1. cobalt monoxide (Cmc2_1, No. 36): DFT-PBEsol mean atomic volume 10.4 Å^3/atom [experiment: CoO (Fm-3m): volume 9.71 Å³/atom (diffraction)]
2. FeNiB2 (Amm2, No. 38): DFT-PBE mean atomic volume 8.0 Å^3/atom
3. MgCu2SiO4 (P-3m1, No. 164): rigid-ion Morse (force field) mean atomic volume 11.0 Å^3/atom
4. ReMoO6 (Imma, No. 74), under 4.5 GPa pressure: DFT-r2SCAN mean atomic volume 13.3 Å^3/atom
5. Nb3TiC3Si (P3m1, No. 156): DFT-PBE mean atomic volume 12.4 Å^3/atom
6. Li2CdPb (P-6m2, No. 187): DFT-PBEsol mean atomic volume 21.4 Å^3/atom [experiment: Li2CdPb (F-43m): volume 19.97 Å³/atom (diffraction)]
7. CuGaSSe (Cc, No. 9): RPBE mean atomic volume 22.3 Å^3/atom
8. LaBiFe2O6 (R32, No. 155): SevenNet-l3i5 (machine-learned potential) mean atomic volume 12.4 Å^3/atom